First-principles data

At the r2SCAN level, Ba1 Cl2 I2 Sr1 in No. 160 shows a mean electronic relative permittivity of 3.142, a long-wavelength refractive index (mean over directions) of 1.772 and a birefringence (extraordinary less ordinary index) of -0.004. At the PET-OMat-S (machine-learned potential) level, As2 Mg1 in No. 98 shows an energy of formation of -0.30 eV/atom. According to PBEsol, Na1 Rh1 Se2 in No. 164 has a bulk modulus of 60 GPa. At the r2SCAN level, Hg1 Mg2 O5 Zn2 in No. 160 (at p = 3 GPa) shows a lattice constant a of 3.238 Å, a lattice constant c of 41.19 Å, a density of 6.129 g/cm³, a mean distance to the nearest neighbour of 1.969 Å, a shortest distance from O to its first shell of neighbours of 1.915 Å and a longest distance from O to its first shell of neighbours of 2.215 Å. According to MACE-MPA-0 (machine-learned potential), Al3B2P3As2 in R3m (-0.75% biaxial strain in the (0001) plane) has a lowest optical phonon at the zone centre (negative if imaginary) of 63.60 cm⁻¹. According to r2SCAN, Al2 Ba2 Pt1 in No. 166 has a volume of 33.1 Å³/atom. At the LDA level, Al1 Ga1 In2 S4 in No. 121 (at the lattice parameters of In2AlGaSe4) shows a density of states within about 0.2 eV of the Fermi level of 0.138 states/eV per atom. At the PBEsol level, LaTiGaGe2 in I-4m2 shows a resistivity times mean free path, ρλ (along c) of 33.00 10⁻¹⁶ Ω m², a Poisson's ratio (Hill average) of 0.292, a longitudinal speed of sound in a polycrystal of 4.689 km/s, a transverse speed of sound in a polycrystal of 2.542 km/s and an elastic Debye temperature of 312.9 K. According to r²SCAN+D4, Ag1 Bi1 F4 in No. 141 has a lowest optical phonon at the zone centre (negative if imaginary) of 65.95 cm⁻¹, a mean electronic relative permittivity of 3.192, a long-wavelength refractive index (mean over directions) of 1.787 and a birefringence (extraordinary less ordinary index) of 0.026. At the EAM (force field) level, Co1 Ni4 Pd3 in No. 123 (remark: without LO-TO splitting) shows a top optical phonon of 280 cm-1. At the HSE06 level, Al1 Ga2 N2 P1 in No. 44 shows a volume of 13.7 Å³/atom. At the BLYP level, Mg1 Nb2 Si2 in No. 127 shows a density of states within about 0.2 eV of the Fermi level of 0.715 states/eV per atom. According to HSE12s, Hf2 In1 N1 in No. 166 has a theoretical band gap of 0.00 eV. According to PBEsol, As4 Mg1 Si2 Zn1 in No. 82 has an energy of formation of -0.22 eV/atom. At the r2SCAN level, Cu1 Mg1 in No. 63 shows a volume of 15.8 Å³/atom. According to B3LYP, InGa3AlAs5 in R3m has a lowest optical phonon at the zone centre (negative if imaginary) of 41.59 cm⁻¹. According to r2SCAN, Ge1 Mn2 in No. 139 has a net moment of 2.32 μB/atom. According to MACE-MPA-0 (machine-learned potential), Mg4 S1 Te3 in No. 160 has a volume of 31.4 Å³/atom. At the PET-OMat-S (machine-learned potential) level, FeAsTe in P21/c (-2% uniaxial strain along [010]) shows a lowest optical phonon at the zone centre (negative if imaginary) of 98.63 cm⁻¹. At the optB88-vdW level, ScPtC2 in P4/nmm (on the lattice of ScCoC2) shows a density of states within about 0.2 eV of the Fermi level of 0.222 states/eV per atom. At the r²SCAN+SOC level, Hf1 Ir2 La1 in No. 123 shows a density of states within about 0.2 eV of the Fermi level of 0.774 states/eV per atom and a mean Fermi velocity of 3.376 10⁵ m/s. At the PET-MAD-S 1.6+D3(BJ) (machine-learned potential) level, Cs1 Na2 Rb1 Te4 Ti1 in No. 3 shows an energy of formation of -1.12 eV/atom. At the PBEsol level, FeB-type titanium monosilicide shows a density of states within about 0.2 eV of the Fermi level of 0.297 states/eV per atom. At the vdW-DF2 level, Bi4 Ga1 In3 in No. 115 shows an energy of formation of -0.03 eV/atom. At the r2SCAN level, La3 O1 Te2 in No. 12 shows a volume of 27.6 Å³/atom. At the PBEsol level, Ca1 Cu2 Ga1 Si1 in No. 107 shows a resistivity times mean free path, ρλ (in the basal plane) of 11.34 10⁻¹⁶ Ω m², a resistivity times mean free path, ρλ (along c) of 9.307 10⁻¹⁶ Ω m², a Poisson's ratio (Hill average) of 0.317, a longitudinal speed of sound in a polycrystal of 5.105 km/s, a transverse speed of sound in a polycrystal of 2.643 km/s and an elastic Debye temperature of 346.0 K. At the r2SCAN level, InAsO4 in I41/amd shows a volume of 12.2 Å³/atom. At the r²SCAN+D3(BJ) level, TiGeSi2O8 in Immm (+1.6% biaxial strain in the (001) plane) (remark: without LO-TO splitting) shows a top optical phonon of 901 cm-1. According to r2SCAN, Pb4Se2STe in Cmmm (remark: doubtful: the cell and its end members may not have kept one structure) has an energy of mixing from Pb4Se3Te and Pb4S3Te in the Cmmm structure of -7.612 meV/atom. At the PBEsol level, Al3 As2 Ga2 P3 in No. 160 (-1% isotropic strain within the (0001) plane) shows a volume of 21.0 Å³/atom. According to DSH, magnesium tin nitride in No. 122 (-1% strain applied along the [100] axis) has a theoretical band gap of 2.44 eV. In the lab, unstrained MgSnN2 (alloy, Fm-3m) shows a band gap of 2.3 eV. At the HSE06 level, Br5 Cs4 Tl1 in No. 79 (+0.5% isotropic strain within the (001) plane) shows a theoretical band gap of 4.86 eV.